evGW0 from r2SCAN gives chalcopyrite MgGeAs2 a minimum vertical QP gap in eigenvalue-only self-consistent GW with fixed W (evGW0) of 1.78 eV. evGW0 from r2SCAN gives KSnSb (space group P63mc) a minimum vertical QP gap in eigenvalue-only self-consistent GW with fixed W (evGW0) of 1.03 eV. evGW0 from r2SCAN predicts that CdTeI (space group C2/m, monoclinic) has a minimum vertical QP gap in eigenvalue-only self-consistent GW with fixed W (evGW0) of 2.54 eV. evGW0 from r2SCAN predicts that Sn2TiO4 (space group P42/mbc, tetragonal) has a minimum vertical QP gap in eigenvalue-only self-consistent GW with fixed W (evGW0) of 2.76 eV. Experimentally, it has a band gap of 1.5 eV (powder, surface photovoltage spectroscopy). evGW0 from r2SCAN gives Li4Hf2Si3O12 (space group R-3c) a minimum vertical QP gap in eigenvalue-only self-consistent GW with fixed W (evGW0) of 7.84 eV. evGW0 from r2SCAN predicts that Ag2SiS3 (space group P21/c) has a minimum vertical QP gap in eigenvalue-only self-consistent GW with fixed W (evGW0) of 3.00 eV. evGW0 from r2SCAN predicts that Ag23TlS8F8 (space group P1, triclinic) has a minimum vertical QP gap in eigenvalue-only self-consistent GW with fixed W (evGW0) of 1.78 eV. evGW0 from r2SCAN gives Ruddlesden-Popper Ba2SnO4 (space group I4/mmm) a minimum vertical QP gap in eigenvalue-only self-consistent GW with fixed W (evGW0) of 5.40 eV. evGW0 from r2SCAN predicts that wurtzite GaN (space group P63mc, hexagonal) has a minimum vertical QP gap in eigenvalue-only self-consistent GW with fixed W (evGW0) of 3.69 eV. Measurements on GaN (P63mc) find a band gap of 3.42 eV (wurtzite, 300 K). evGW0 from r2SCAN gives Ti7Zr5O24 (space group Pc, monoclinic) a minimum vertical QP gap in eigenvalue-only self-consistent GW with fixed W (evGW0) of 5.46 eV. evGW0 from r2SCAN gives ordered Mg0.25Zn0.75Se (space group I-42m, tetragonal) a minimum vertical QP gap in eigenvalue-only self-consistent GW with fixed W (evGW0) of 3.37 eV.